## AlMgN3Sr2 (space group P1)
DFT-r2SCAN results
volume: 15.5 Å3/atom

## Nb5Fe4Pd (space group C2/m)
DFT-r2SCAN results
volume: 15.2 Å3/atom

## GeMoO5 (space group P-1), no spin
r²SCAN+rVV10 results
volume: 10.5 Å3/atom

## CaMnN3Ti (space group Pmmn)
DFT-r2SCAN results
volume: 11.7 Å3/atom

## Li2NiCoO4 (space group C2/c)
r²SCAN+U results
volume: 8.1 Å3/atom

## Cs5KAsI3 (space group C2/m)
r²SCAN+rVV10 results
volume: 50.0 Å3/atom

## ZnSnSe2 (space group I4/mcm)
r²SCAN+rVV10 results
volume: 22.3 Å3/atom

## P4Ru3Y (space group Pc)
r²SCAN+rVV10 results
volume: 15.8 Å3/atom

## SbAsSe4 (space group P1)
r²SCAN+rVV10 results
volume: 27.4 Å3/atom

## PuCuHg (space group P-62m)
DFT-r2SCAN results
volume: 21.4 Å3/atom

## CoCuFeNiO4 (space group P2_1/m)
r²SCAN+U results
volume: 10.4 Å3/atom

## O5PV (space group Pmmn), no spin
DFT-r2SCAN results
volume: 12.4 Å3/atom
lab value: O5PV (Pnma): volume 11.87 Å³/atom (diffraction)

## NbO5Sb (space group P2_1/c), no spin
r²SCAN+rVV10 results
volume: 11.6 Å3/atom

## MgO6Ti3 (space group Ia-3)
DFT-r2SCAN results
volume: 10.5 Å3/atom

## LaCo2AlO5 (space group P63/mmc)
r²SCAN+U results
volume: 13.0 Å3/atom

## Cs8CrO5(N3)3F (space group P1)
r²SCAN+rVV10 results
volume: 23.5 Å3/atom